Computed values

With WC, we obtain for a sheet of BN a calculated electronic band gap of 4.65 eV.

With HSE06@PBE, we obtain for HgCdI4 (space group P-4m2, no. 115) ((001) in-plane biaxial strain of -2.25%, no out-of-plane cell relaxation) a calculated electronic band gap of 2.37 eV.

Calculations on Ge4SnSiN8 (space group R3m, no. 160) (-1% isotropic strain within the (0001) plane) with HSE06+D3(BJ) yield a calculated electronic band gap of 2.85 eV.

With HSE06@PBE, we obtain for Sn2HfS6 (space group C2/m, no. 12) a calculated electronic band gap of 1.37 eV.

Calculations on Na2KCl3 (space group Immm, no. 71) (+2% [100] uniaxial strain) with PBEsol yield a calculated electronic band gap of 4.88 eV.

With r²SCAN+rVV10, we obtain for a sheet of Ge2SeTe (in-plane uniaxial ε = +2%, ⊥ shortest lattice translation) a calculated electronic band gap of 0.70 eV.

Calculations on VNi2Co2Ge (space group P3m1, no. 156) (at 5 gigapascals) with LDA yield a calculated electronic band gap of 0.00 eV.

Calculations on zinc-blende ZnSe (space group F-43m, no. 216) (-2.4% [110] uniaxial strain) with HSE06@PBE yield a calculated electronic band gap of 2.29 eV. In the lab, unstrained ZnSe (F-43m) shows a band gap of 2.82 eV.